Ti2Fe2Rh2GaAl in P-4m2 | GGA-PBEsol | bulk modulus: 217 GPa
LiCa2AlSe4 in I-4 | r²SCAN | bulk modulus: 33 GPa
Li3CuCl4 in R3m | GGA-PBEsol | bulk modulus: 33 GPa
Ni2CoAl3 in P4/mmm, on the lattice of Pt2CoAl3 | MACE-MPA-0 (machine-learned potential) | bulk modulus: 84 GPa
Ag4InGa5 in Cm | PET-OMat-S (machine-learned potential) | bulk modulus: 57 GPa
Si20H46N2O2Zn2 in P-1 | SevenNet-l3i5+D3(BJ) (machine-learned potential) (remark: doubtful: it relaxed to a cell whose proportions differ from the given one's by over 8%) | bulk modulus: 10 GPa
BaScSnF in P4/nmm | r²SCAN | bulk modulus: 40 GPa
Li3NbO4 in P2/c | PET-OMAD-S (machine-learned potential) | bulk modulus: 93 GPa
Pd2AlPb3 in Fmm2 | GGA-PBEsol | bulk modulus: 82 GPa
TaNiSi2 in Cmcm, on the lattice of ZrNiSi2 | GGA-PBEsol | bulk modulus: 135 GPa
LaOs2Hg2C in P4/mmm | PET-OMAD-S (machine-learned potential) | bulk modulus: 173 GPa
NbAsO5 in P4/nmm | GGA-PBEsol | bulk modulus: 105 GPa
TiRhCu2Ni2 in Imm2 | r²SCAN | bulk modulus: 205 GPa
hcp Y | BEEF-vdW | bulk modulus: 43 GPa [observed: bulk modulus 41.2 GPa (hexagonal)]
Co5Pd in P-3m1 | EAM (force field) | bulk modulus: 178 GPa
UO3 in P6/mmm | GGA-PBEsol | bulk modulus: 219 GPa
BaAlO3 in Pm-3m, on the lattice of BaInO3 | MACE-MPA-0 (machine-learned potential) | bulk modulus: 44 GPa
CaPt4In2Sn in R-3m | GGA-PBEsol | bulk modulus: 125 GPa
TiRu4Ge3 in I4/mmm | r²SCAN | bulk modulus: 239 GPa
Lu8AsP3Sb4 in I4/mmm | PET-OMat-S (machine-learned potential) | bulk modulus: 72 GPa
Cu2CrGeSe4 in Pmn2_1 | MACE-MPA-0 (machine-learned potential) | bulk modulus: 56 GPa
V4Mn in I4/m | MACE-MPA-0 (machine-learned potential) | bulk modulus: 207 GPa
Pt3Co4Ni in Pm | MACE-MPA-0 (machine-learned potential) | bulk modulus: 226 GPa
ZrS2 in P6_3mc, on the lattice of ZrSe2 | rVV10 | bulk modulus: 15 GPa [observed: ZrS2 (P-3m1): bulk modulus 32.7 GPa (powder, synchrotron XRD without pressure medium)]
HfNi8 in I4/mmm | MACE-MPA-0 (machine-learned potential) | bulk modulus: 182 GPa
FeCo2Pb in Fm-3m | r²SCAN | bulk modulus: 160 GPa
PuPd in Pnma | GGA-PBEsol | bulk modulus: 88 GPa
MgGe2 in I4/mmm | DFT-LDA | bulk modulus: 59 GPa
TiZnMg2 in P4/mmm | HSE | bulk modulus: 69 GPa
HgCd5S2Te4 in P3m1 | PET-OMat-S (machine-learned potential) | bulk modulus: 38 GPa
Cd5STe4 in Imm2 | GGA-PBEsol | bulk modulus: 44 GPa
TiRu2Ga in Fm-3m, on the lattice of TiCo2Ga | r²SCAN | bulk modulus: 412 GPa